Computed values

| compound | space group | case | theory | remark | result | experiment |
|---|---|---|---|---|---|---|
| CuInS2 | Pnma | - | HSE | - | volume 20 Å³ per atom | CuInS2 (I-42d): volume 21.20 Å³/atom (diffraction) |
| Al₂Se₃ (aluminum selenide) | - | film, in (110) orientation,, about 7 Å thick, with S for the outermost Se | HSEsol | - | IP 7.1 eV | - |
| molybdenum(VI) oxide-II | P2₁/m, monoclinic | Sn substituting for Mo (SnMo), 1 in 8 | rVV10 | - | M_tot per cell 2 μB; largest local magnetic moment (spin contribution) 0.942 μB | - |
| elpasolite-type K₂LiFeF₆ | Fm-3m, cubic | neutral Fe vacancy (VFe), 40-atom cell | HSE | - | calculated widest band gap in the vicinity of the Fermi level 1.487 eV; calculated energy separation between the highest filled and lowest empty states 1.363 eV; M_tot per cell 12 μB; largest local magnetic moment (spin contribution) 3.587 μB | - |
| VW₃CN₃ | P3m1, trigonal | - | r²SCAN | - | calculated band-gap energy 0.0 eV | - |
| NbMoPt₂Al₄ | Pmm2, orthorhombic | neutral Al vacancy (VAl) (site 4 of 4), 32-atom cell | HSEsol | - | near-Fermi-level density of states (DOS, window half-width ≈ 0.4 eV) 0.465 states/eV per atom | - |
| HfZr5N6 | P-6m2 | neutral Zr vacancy (site 3 of 3), 48-atom cell | HSE | - | near-Fermi-level density of states (DOS, window half-width ≈ 0.4 eV) 0.210 states/eV per atom | - |
| In₃GaAl₃P₇ | Imm2, orthorhombic | Hf substituting for In (HfIn) (site 1 of 3), 1 in 6 | GGA-PBEsol | - | calculated widest band gap in the vicinity of the Fermi level 0.836 eV; calculated energy separation between the highest filled and lowest empty states 0.000 eV | - |
| Y2NiSi2 | C2/m | - | GGA-PBEsol | - | calculated band-gap energy 0.0 eV | - |
| Sb₂Te₅ | C2/m, monoclinic | - | r2SCAN+D3(BJ) | - | bulk modulus K 10 GPa | - |
| FrNa₂P | Pmmn, orthorhombic | (100) surface, 9.9 Å film | HSE12s | - | calculated minimum direct energy gap 0.669 eV | - |
| LaAg2Sn | P63/mmc | (10-10) surface, 12.4 Å film | HSE12 | - | calculated band-gap energy 0.0 eV | - |
| HfV2Ga4 | I4/mmm | (101) surface, 4.0 Å film | HSE | - | near-Fermi-level density of states (DOS, window half-width ≈ 0.2 eV) 0.722 states/eV per atom | - |
| Sr₂CaPbTe₄ | P2/m, monoclinic | neutral O interstitial defect (Oᵢ), 32-atom cell, from the pure elements | HSE | doubtful: it includes the strain energy of another functional's geometry | defect formation energy -1.3 eV | - |
| Lu₂Pt | Pnma, orthorhombic | (010) surface, 4.6 Å film | r2SCAN+SOC | - | IP 2.9 eV | - |
| GaAl₄As₂Sb₃ | Cm, monoclinic | (010) surface, 6.3 Å film | GGA-PBEsol | - | CBM depth below vacuum 5.0 eV | - |
| 6R-tantalum diselenide | R3m, rhombohedral | Ge substituting for Ta (GeTa) (site 2 of 2), 1 in 8 | rVV10 | - | a 3.569 Å; lattice constant c 37.94 Å; ⟨dNN⟩ (dopant site, 6-fold coordination) 2.784 Å; change in average atomic volume 2.486 % | - |
| Sn3Ge5Se2Te6 | Cm | neutral Sn vacancy (site 3 of 3), 48-atom cell, from the pure elements | HSE | doubtful: it includes the strain energy of another functional's geometry | defect formation energy 0.8 eV | - |
| Sr₂Pd | I4/mcm, tetragonal | (101) surface, 5.1 Å film | HSE | doubtful: it includes the strain energy of another functional's geometry | surface energy σ 0.4 J/m² | - |
| Co₃PtNi₃ | P6₃/m, hexagonal | (0001) surface, 10.2 Å film | HSE | - | near-Fermi-level density of states (DOS, window half-width ≈ 0.2 eV) 0.246 states/eV per atom; spin polarisation in the vicinity of the Fermi level -7.99 %; largest local magnetic moment (spin contribution) 2.313 μB | - |
| InAl3P2Sb2 | P3m1 | - | GGA-PBEsol | - | lowest q = 0 optical phonon frequency ν_opt (minus sign if imaginary) 39.79 1/cm | - |
| δ-chromium | - | substitutional Nb dopant (NbCr) (14-fold site), 1 in 32 | r2SCAN+SOC | - | near-Fermi-level density of states (DOS, window half-width ≈ 0.4 eV) 0.711 states/eV per atom | - |
| CdGeTeO₆ | P312, trigonal | (11-20) surface, 5.1 Å film | GGA-PBEsol | - | calculated band-gap energy 1.4 eV | - |
| Ca₂Ni₆GeC | R-3m, rhombohedral | Ag substituting for Ni (AgNi), 1 in 24 | HISS | - | near-Fermi-level density of states (DOS, window half-width ≈ 0.4 eV) 0.334 states/eV per atom | - |
| LaCuO3 | Pbcm | (110) surface, 7.6 Å film | r²SCAN | - | surface energy σ 1.1 J/m² | - |
| Ca6SbP5 | P31m | - | r²SCAN | - | directionally averaged hole effective mass (harmonic mean) 0.496 mₑ; median optical transition energy 4.079 eV; mixing enthalpy with respect to P-62m CaP and P-62m CaSb 42.38 meV/atom | - |
| CaYO2Cl | C2/m | (010) surface, 7.9 Å film | HISS | - | CBM depth below vacuum 1.2 eV | - |
| Ti₆CuGa₂ | P-62m, hexagonal | neutral Ti vacancy (VTi) (12-fold site), 27-atom cell, from the pure elements | HSE | doubtful: it includes the strain energy of another functional's geometry | defect formation energy 2.3 eV | - |
| InAlN₂ | Pmn2₁, orthorhombic | neutral N vacancy (VN) (site 3 of 4), 32-atom cell | r²SCAN | doubtful: the moment doesn't fit the electron count, so bands are partly filled on this k-mesh | calculated widest band gap in the vicinity of the Fermi level 1.654 eV; calculated energy separation between the highest filled and lowest empty states 0.000 eV | Al0.5In0.5N (alloy, wurtzite, P63mc): optical gap 2.56 eV (film, sputtered on sapphire, degenerate n-type 10^20-10^21 cm-3, Burstein-Moss shifted) |
| MnAlSi | P4/nmm, tetragonal | (001) surface, 5.7 Å film | PBEsol+DMFT | - | calculated band-gap energy 0.0 eV | - |
| IrAlF₆ | R-3, rhombohedral | Ru substituting for Ir (RuIr), 1 in 4 | HISS | doubtful | calculated widest band gap in the vicinity of the Fermi level 4.117 eV | - |
| BaScAs | P4/nmm | (101) surface, 11.9 Å film | r2SCAN+SOC | - | E_vac − EF 2.3 eV | - |